DFT results

Within PBEsol, Li2BaGeO4 [I-42m] is found to have an effective mass of electrons of 0.46 m₀.
ZrCoAs [P4/nmm] was studied in LDA, where its density of electronic states g(E) within roughly 0.2 eV on either side of the Fermi level equals 0.885 states/eV per atom.
Within r2SCAN, ScWN3 [R3c] (on the lattice of YWN3) is found to have a calculated direct gap Eg,dir of 1.767 eV.
Ti4InAs3 [P63/mmc] was studied in PBEsol, where its volume per atom equals 17.8 Å³/atom.
Within PBEsol, zinc-blende Si0.5Sn0.5 (biaxially strained by +0.75% in the (111) plane) (remark: without LO-TO splitting) is found to have a highest Γ-point phonon frequency of 342 cm^-1.
foordite (SnNb2O6) was studied in r2SCAN, where its volume per atom equals 13.0 Å³/atom. When SnNb2O6 (C2/c) is measured, the volume is 12.87 Å³/atom (diffraction).
VW4S9Te [R3m] was studied in rev-vdW-DF2, where its volume per atom equals 18.4 Å³/atom.
Within HSE06, PdNb2O6 (palladium niobium oxide) [C2/m] is found to have a volume per atom of 12.6 Å³/atom.